Calculated properties

formula; space group; system; expt.; theory; remark; result
In2N3Y; P-3m1, No. 164; -; -; DFT (LDA); -; E_form -0.68 eV per atom
InO7ScSi2; C2, No. 5; -; -; SevenNet-l3i5 (machine-learned potential); without LO-TO splitting; top zone-centre optical mode 1102 1/cm
hexagonal Ge2Sb2Te5; -; -; formation enthalpy = -96.16 kJ/mol, or -0.1107 eV/atom (layered tetradymite-like, 298 K, silver-saturated, extrapolated from 455-505 K, EMF of galvanic cells); PET-OMat-S (machine-learned potential); doubtful: it includes the strain energy of another functional's geometry; E_form -0.11 eV per atom
O6Si2Ti; C2, No. 5; -; -; rev-vdW-DF2; doubtful; electron band mass 6.08 m0
HfS2Se2Sn; Pm, No. 6; +2% [001] uniaxial strain; -; PBE+D3(BJ); -; "strain energy 2.640 meV atom⁻¹; stress along the uniaxial loading direction (positive for tension) 1.772 GPa"
Al3Cu2Ir; P4mm, No. 99; external pressure of 1.5 GPa; -; PET-OMat-S (machine-learned potential); -; volume 14.2 A^3/atom
TiGa3N4; Pm-3m; -; -; SevenNet-0 (machine-learned potential); -; softest optical mode frequency at q = 0 (negative if unstable) 115.2 1/cm
O6SiSnZn2; R3, No. 146; -2.4% equibiaxial strain in (0001); -; MACE-MPA-0 (machine-learned potential); -; "strain energy 15.34 meV atom⁻¹; mean in-plane stress σ_∥ (positive = tensile) -9.859 GPa"
Al3GaN4; Cm, No. 8; -; -; DFT-r2SCAN; -; volume 10.6 A^3/atom
FeMnO6Sr2; P4/mmm, No. 123; -; -; DFT-PBEsol; -; "a 5.381 angstrom; unit cell dimension c 3.783 angstrom; volumetric mass density 5.791 g/cm3; avg. NN distance r_NN 2.053 angstrom; minimum first-shell coordination distance d_min of Mn 1.892 angstrom; maximum first-shell Mn–neighbour separation r_max 1.905 angstrom"
MgZn2O3; Imm2; +3.6% shear strain between [001] and [100]; -; rigid-ion Morse (force field); -; "strain energy 3.090 meV atom⁻¹; σ_shear 2.334 GPa"
O6SnSr2Ti; Fm-3m, No. 225; +2% equibiaxial strain in (001); -; DFT-PBEsol; -; electron band mass 2.38 m0
Al5In2; C2/m, No. 12; -0.5% equibiaxial strain in (100); -; PET-OMAD-S (machine-learned potential); -; "strain energy 0.189 meV atom⁻¹; mean in-plane stress σ_∥ (positive = tensile) -0.327 GPa"
O5VW; I4mm, No. 107; external pressure of 20 GPa; -; DFT-PBEsol; -; D(E) averaged from about 0.2 eV below to about 0.2 eV above E_F 0.265 states/eV per atom
AsB3Ga2N4; R3m, No. 160; +1.2% equibiaxial strain in (0001); -; PBE+D3(BJ); -; ε_⊥ (normal to the (0001) plane) -0.078 %
BaCaO6Zr2; Amm2, No. 38; -; -; DFT-PBEsol; doubtful; hole effective mass m_h* harmonically averaged over directions 1.829 m0
HfO8SiSn2; C2, No. 5; -; -; DFT-PBE; -; E_form -2.16 eV per atom
pyrochlore lutetium titanate; -; -; -; vdW-DF2; doubtful; hole effective mass m_h* harmonically averaged over directions 1.187 m0
potassium bromide (KBr); Fm-3m, No. 225; in the RbBr lattice; KBr (Fm-3m): highest zone-centre phonon = 115 cm⁻¹ (film, far-infrared transmission); DFT-PBEsol; without LO-TO splitting; top zone-centre optical mode 77 1/cm
osmium diselenide (OsSe2); Pnnm, No. 58; -; OsSe2 (Pa-3): formation enthalpy = -120.1 kJ/mol (298.15 K); DFT-PBEsol; -; E_form -0.23 eV per atom
AsCaMn2P; P3m1, No. 156; external pressure of 8 GPa; -; DFT-PBE; doubtful; minimum first-shell coordination distance d_min of P 2.245 angstrom
cubic strontium fluoride; Fm-3m, No. 225; +1.5% equibiaxial strain in (001); -; GW (G0W0 from PBE); -; computed direct gap E_g,dir 9.894 eV
SeTeZn2; P3m1, No. 156; -; ZnSe0.5Te0.5 (alloy, F-43m): band gap = 2.12 eV; WC; -; computed direct gap E_g,dir 0.440 eV
PtZnO2; P4/nmm; -0.75% biaxial strain in the (001) plane; -; rev-vdW-DF2; -; "a 3.971 angstrom; unit cell dimension c 6.220 angstrom; volumetric mass density 9.902 g/cm3; avg. NN distance r_NN 2.050 angstrom; minimum first-shell coordination distance d_min of O 2.035 angstrom; maximum first-shell O–neighbour separation r_max 2.093 angstrom"
CoPtB; Ima2; -; -; DFT-r2SCAN; doubtful: it includes the strain energy of another functional's geometry; E_form 0.04 eV per atom
Cu2O4W; Fd-3m, No. 227; -; -; DFT-PBEsol; doubtful; static dielectric constant κ 14.1
MnCd3; P4/mmm; -; -; DFT-PBEsol; -; volume 18.4 A^3/atom
hafnium germanate (HfGeO4); Cmmm, No. 65; -; -; BLYP; -; "softest optical mode frequency at q = 0 (negative if unstable) 137.2 1/cm; ⟨ε_∞⟩ 4.732; directionally averaged long-wavelength refractive index 2.175"
CoFeNi; P2/m, No. 10; +1.6% [001] uniaxial strain; unstrained Fe0.333Co0.333Ni0.333 (alloy, Fm-3m): saturation moment per atom = 1.702 μB (5 K, SQUID magnetometry); DFT-PBE; -; magnetic moment 1.64 μB/atom
BiTaO4; Cmmm; started as P2/m; BiTaO4 (phase not stated): band gap = 2.7 eV; GW (G0W0 from PBE); -; computed energy band gap 2.76 eV
K3Sb; Fm-3m; at 2 GPa; K3Sb (P63/mmc) at ambient pressure: volume = 42.02 Å³/atom (diffraction); DFT-r2SCAN; -; volume 33.9 A^3/atom
Ge2Sc2Te5; P-3m1, No. 164; -3% equibiaxial strain in (0001); -; DFT (LDA); -; "hole effective mass m_h* harmonically averaged over directions 0.369 m0; strain energy 15.61 meV atom⁻¹; mean in-plane stress σ_∥ (positive = tensile) -3.207 GPa"